Calculated properties

Calculations on SnIn₂ZnP₄ (space group I-42m, #121) with r2SCAN+rVV10 yield a net spin moment of 0.0 μB per atom.
Calculations on Zr₂AsTe (space group P6₃/mmc, #194) with r2SCAN yield a V/N of 23 Å^3/atom.
With a thermal average over PBEsol's bands (fitted to HSE06's, with spin-orbit coupling), we obtain for BiLa₃S₆ (space group R-3, #148) a conductivity effective mass of holes from the HSE06 band structure of 1.334 m_e.
Calculations on SiOSe (space group I2₁2₁2₁, #24) with r2SCAN+rVV10 yield a bulk elastic modulus of 36 GPa.
Calculations on zinc-blende AlAs (space group F-43m) with r2SCAN yield a net spin moment of 0.0 μB per atom.
Calculations on Co₂CdBa₃O₆ (space group C2, #5) (bands: r2scan, kelvin: 600) with r2SCAN+DMFT on the frontier bands at 600 K yield an instantaneous on-site magnetic moment along a single axis from dynamical mean-field theory applied to the frontier bands of 2.98 μB.
Calculations on SnIn₃O₆ (space group Ia-3, #206) with r2SCAN yield a density ρ of 6.93 g/cm³, an E_compound − E_competing phases of 82 meV/atom, an atomisation energy per atom of 4.48 eV/atom and a density of states at the Fermi level of 0.08 per eV per atom.
Calculations on K₃Ca₂Mo₂O₁₂As (space group C2/c, #15) with r2SCAN yield a V/N of 17 Å^3/atom.
Calculations on Cs2Si2Te2Se3 (space group P213) with HSE06 yield a calculated minimum direct energy gap of 2.69 eV.
With r2SCAN, we obtain for Pt₄TaHf (space group Amm2, #38) a bulk elastic modulus of 233 GPa.
Calculations on a (010) slab of lithium zinc bromide (Li₂ZnBr₄) (space group Pnma, #62) with r2SCAN+rVV10 yield an E_surf of 0.3 J m⁻².
Calculations on ZrAl₃ZnN₅ (space group P2₁, #4) with HSE06 yield a phonon thermal conductivity along a at 300 K from the BTE with HSE06 force constants of 24.04 W/(m K), a lattice thermal conductivity κb at 300 K from HSE06 BTE calculations of 28.41 W/(m K), a HSE06 κph(300 K) along the crystallographic c axis from the Peierls–Boltzmann equation of 23.84 W/(m K), a Λ50 at 300 K (phonon BTE, HSE06) of 240.1 nm, an average isotopically pure lattice thermal conductivity at 300 K (BTE, HSE06) of 26.26 W/(m K) and a 4-phonon scattering normalised by total scattering for heat-transporting modes at 300 K (phonon Boltzmann equation, HSE06 hybrid DFT) of 2.8 %.
With r2SCAN+rVV10, we obtain for CdZn3Se4 (space group I-42m) a net spin moment of 0.0 μB per atom.
Calculations on molybdenum ditelluride (MoTe₂) (space group C2/m, #12) with r2SCAN+D4 yield a shear elastic modulus of 18 GPa and a Young's modulus E of 46 GPa.
With Boltzmann equation in PET-OMat, on a structure that the potential relaxed and DFT didn't, with Lu's mass set to 150.4, we obtain for LuSm₃O₆ (space group Ia-3, #206) (temperature: 300, mass of: Lu, mass: 150.4) a wave-like tunneling fraction of κL at 300 K from the Boltzmann transport equation with a machine learning potential and one element's atomic mass altered of 9.00 %, a relative contribution of four-phonon processes to the scattering of heat-carrying modes at 300 K, from the Boltzmann transport equation with a machine-learned potential and one element's atomic mass modified of 3.0 %, a Λ50 at 300 K (phonon BTE, MLIP, mass of one element changed) of 115.9 nm, an a-axis lattice thermal conductivity at 300 K (BTE, machine-learned potential, atomic mass of one element modified) of 8.49 W/(m K), a κL along b at 300 K (BTE, MLIP, one element's mass modified) of 8.49 W/(m K) and a c-axis κL at 300 K (MLIP, phonon BTE, one element's mass modified) of 8.49 W/(m K).
With HSE06, we obtain for RuAsSe (space group P2₁/c, #14) a calculated minimum direct energy gap of 1.60 eV.
Calculations on the (311) surface of DyScRhAg (space group F-43m) with PBEsol yield an E_surf of 1.4 J m⁻².
With r2SCAN+rVV10, we obtain for Cd₄SiAs₄ (space group P2₁, #4) (nonmagnetic calculation) a V/N of 24 Å^3/atom.
With r2SCAN, we obtain for Sn₆Tl₆MgRb₆ (space group R-3, #148) a formation enthalpy of -0.2 eV/atom.
With HSE06, we obtain for chalcopyrite copper indium telluride a calculated bandgap of 1.0 eV. Measurements on it find a band gap of 1.06 eV.
With r2SCAN, we obtain for the (20-21) surface of BaPt5 (space group P6/mmm) an E_surf of 1.5 J m⁻².
Calculations on aluminum nitride (AlN) (space group Pnnm, #58) with r2SCAN yield a bulk elastic modulus of 205 GPa. Experimentally, AlN (wurtzite, P63mc) has a bulk modulus of 208 GPa.
With r2SCAN, we obtain for Zr3O3N2 (space group Cmcm) a bulk elastic modulus of 184 GPa.
Calculations on Mo₂Fe₂LaSr₃O₁₂ (space group P-4, #81) (double counting: following, kelvin: 600) with PBEsol+DMFT at 600 K yield a magnetic-ion contribution to the states at the poorer edge of the DMFT gap (0 if there is no gap or a wide band sets it) of 0.00 %.